DFT results

## antifluorite PbMg2
rev-vdW-DF2 results
elastic stiffness c33: 62.3 GPa
elastic stiffness c44: 27.5 GPa
elastic stiffness c66: 27.5 GPa
observed: C44 30.9 GPa

## InSb2Se4Br (C2/m)
revPBE+D3 results
E_f: -0.43 eV/atom

## VCeO4 (I4_1/amd, No. 141)
HSEsol results
remark: in its own antiferromagnetic order
net magnetic moment μ: 0.00 μB per atom

## KSbSe2 (P-1, No. 2)
LAK results
remark: it relaxed far from the starting structure
lattice parameter a: 6.584 Å
b lattice parameter: 6.556 Å
lattice parameter c: 12.529 Å
angle between the b and c axes: 90.42 deg
crystallographic angle β: 95.70 deg
lattice angle γ: 90.29 deg

## CeOs4P12 (Im-3)
r²SCAN+D3 results
elastic stiffness c33: 378 GPa
elastic stiffness c44: 132 GPa
elastic stiffness c66: 132 GPa

## antiperovskite Ni3MgC
PBE0 results
net magnetic moment μ: 0.07 μB per atom

## huebnerite WMnO4
optB88-vdW results
lattice parameter a: 4.751 Å
b lattice parameter: 5.760 Å
lattice parameter c: 5.011 Å
crystallographic angle β: 91.01 deg
observed: a = 4.824, b = 5.75, c = 4.99 Å (on the paper's own axes)

## Re3B (Cmcm, No. 63)
r²SCAN+D3 results
lattice parameter a: 2.888 Å
b lattice parameter: 9.317 Å
lattice parameter c: 7.257 Å
observed: a = 2.89, b = 9.313, c = 7.258 Å (diffraction, on the paper's own axes)

## Cu3Bi6S10I (Pnma, No. 62)
r²SCAN-L results
E_f: -0.40 eV/atom

## CsIO3 (R3m, No. 160)
HSE06, corrected for spin-orbit coupling results
calculated smallest direct band-gap energy E_g,dir: 4.37 eV
observed: band gap 4.2 eV (powder)

## langasite-type TaGa3Ca3Si2O14
BEEF-vdW results
elastic stiffness c33: 200 GPa
elastic stiffness c44: 24.0 GPa
elastic stiffness c66: 39.6 GPa
observed: C33 225.1 GPa (impedance and pulse-echo), C44 39.02 GPa (4.2 K, ultrasonic pulse-echo), C66 44.2 GPa (langasite type, single crystal, 298 K, resonance-antiresonance)

## YB6 (Pm-3m, No. 221)
SCAN results
elastic stiffness c33: 487 GPa
elastic stiffness c44: 38.4 GPa
elastic stiffness c66: 38.4 GPa

## CuHg(SeO3)2 (P21/c)
DFT-PBEsol results
lattice parameter a: 7.563 Å
b lattice parameter: 10.557 Å
lattice parameter c: 7.389 Å
crystallographic angle β: 94.47 deg

## monoclinic NbInO4
r²SCAN+D4 results
calculated smallest direct band-gap energy E_g,dir: 3.91 eV

## wurtzite AlN (P6_3mc, No. 186)
PBEsol, harmonic, on the crystal relaxed again in that results
highest Γ phonon frequency (with NAC): 895 cm^-1
observed: zone-centre LO phonon 912 cm⁻¹ (hexagonal, single crystal, E1, infrared spectroscopy)

## CaFeSi2O6 (C2/c)
r²SCAN+D3 results
remark: in its own antiferromagnetic order
net magnetic moment μ: 0.00 μB per atom

## chalcopyrite ZnSnP2 (I-42d)
PET-OMat, Reuss's bound at 300 K, on a structure that the potential relaxed and DFT didn't results
B_0: 62 GPa
observed: bulk modulus 69.4 GPa (chalcopyrite, 298 K)

## tetragonal Na3SbS4 (P-421c)
r²SCAN+rVV10 results
E_coh: 3.26 eV/atom

## MgIn2S4 (Imma)
DFT-PBEsol results
B_0: 72 GPa

## tetragonal TlInTe2 (I4/mcm)
DFT (LDA) results
E_f: -0.31 eV/atom

## ZnTe (F-43m)
rVV10 results
cell volume per atom: 29.9 A^3/atom
observed: volume 28.22 Å³/atom (diffraction)

## cubic CoSe2 (Pa-3)
B3LYP results
cell volume per atom: 19.6 A^3/atom
observed: volume 16.76 Å³/atom (diffraction)

## alpha-CsCl (Pm-3m, No. 221)
optB86b-vdW results
cell volume per atom: 34.2 A^3/atom
observed: volume 34.84 Å³/atom (diffraction)

## scheelite-type MoCaO4
B3LYP results
remark: the highest polar mode's
ω_TO(Γ): 799 cm^-1